- TaTiRe2 [P2/m, No. 10], -1% biaxial strain parallel to (001): PBE a-axis length 2.755 Å, unit-cell parameter b 4.335 Å, unit-cell edge length c 5.300 Å, crystallographic density D_x 15.95 g/cm^3, mean nearest-neighbor separation 2.674 Å, shortest Ti–X distance (X in the first shell) 2.666 Å
- bcc Fe [Im-3m]: PBEsol average DOS within approximately ±0.2 eV of the Fermi level 0.970 states/eV per atom, average Fermi velocity 3.940 10⁵ m/s, spin polarization around the Fermi energy 46.50 %, maximum local spin moment 2.252 μB, isotropically averaged Drude plasma energy 6.612 eV, orientation-averaged ρλ product 5.500 10⁻¹⁶ Ω m²; vs lab value: ordered moment = 2.2 μB (for Fe, neutron scattering), plasma energy = 4.1 eV
- HfZr3Se8 [R-3m, No. 166]: r2SCAN V/N 22 Å3/atom
- In6AlP7 [R3m]: PET-MAD-S 1.6 (machine-learned potential) G_VRH 31.83 GPa, Hill-averaged Young's modulus 82.40 GPa, elastic stiffness c11 116.4 GPa, elastic stiffness c12 45.81 GPa, elastic stiffness c13 37.55 GPa, elastic stiffness c33 126.6 GPa
- Na2MoCl3Br3 [R3m, No. 160]: PET-OMat-S (machine-learned potential) lowest zone-centre optic mode frequency (negative when imaginary) -52.73 1/cm
- CaSn3Se2S2 [P4/mmm, No. 123], +1% biaxial strain parallel to (001): r2SCAN strain energy 2.258 meV atom⁻¹, average in-plane stress (tensile positive) 1.364 GPa
- AuAg2AsS4 [P-42m, No. 111]: PBEsol enthalpy of formation 0.0 eV/atom
- Ca3SiSe [Imma, No. 74]: r2SCAN G_VRH 13.77 GPa, Hill-averaged Young's modulus 36.56 GPa, ν_H 0.328, longitudinal sound speed in the polycrystalline material 4.690 km s⁻¹, polycrystalline shear wave velocity 2.375 km s⁻¹
- rock-salt ScN [Fm-3m, No. 225]: MACE-MPA-0 (machine-learned potential) B_0 192 GPa; vs lab value: bulk modulus = 221 GPa (powder, synchrotron XRD in a diamond anvil cell to 53.9 GPa)
- In6P5Sb [Cm, No. 8]: PBEsol a-axis length 18.44 Å, unit-cell parameter b 4.225 Å, unit-cell edge length c 8.480 Å, crystallographic density D_x 4.988 g/cm^3, mean nearest-neighbor separation 2.565 Å, β (conventional cell) 103.3 deg
- Sb2STe2 [R3m, No. 160], +1.5% biaxial strain parallel to (0001): PBE+D3(BJ) V/N 29 Å3/atom
- TiSi2GeO8 [P-1, No. 2]: PBEsol static relative permittivity 35